We ran optB88-vdW on orthorhombic molybdenum tribromide (MoBr3) (Pmmn, no. 59) and found that its local spin moment on Mo is 1.56 μ_B. When matlockite-type bismuthyl iodide is calculated with optB86b-vdW, the ΔHf is -1.06 eV per atom. We ran optB88-vdW on marcasite-type OsP2 (Pnnm) and found that its lattice parameter a is 5.140 Å, its b-axis lattice constant is 5.953 Å and its lattice constant c is 2.968 Å. When OsP2 (Pnnm) is measured, a = 5.101, b = 5.902, c = 2.918 Å (on the paper's own axes). When β-FeSe (P4/nmm) is calculated with r²SCAN, the V/N is 22.3 Å³/atom. In experiments on it, the volume is 19.65 Å³/atom (293 K, diffraction). When cubic lithium zinc nitride (LiZnN) (F-43m, no. 216) is calculated with r2SCANh, the ΔHf is -0.40 eV per atom. Experimentally, it has a formation enthalpy of -0.475 eV/atom (powder, high-temperature oxide melt drop solution calorimetry). When L12 YbIn3 is calculated with vdW-DF3-opt2, the lattice parameter a is 4.602 Å. As measured, it has a = 4.611 Å (diffraction). We ran revPBE on stephanite (Ag5SbS4) (remark: it relaxed far from the starting structure) and found that its lattice parameter a is 7.650 Å, its b-axis lattice constant is 12.982 Å and its lattice constant c is 9.896 Å. In the lab, it shows a = 7.84, b = 12.47, c = 8.54 Å (diffraction, on the paper's own axes). When rock-salt rubidium iodide (Fm-3m, no. 225) (on the r2SCAN+rVV10 structure) is calculated with r2SCAN+rVV10 with independent particles and HSE06's gap, the optical dielectric constant is 2.88. Measurements on it find an electronic permittivity of 2.6.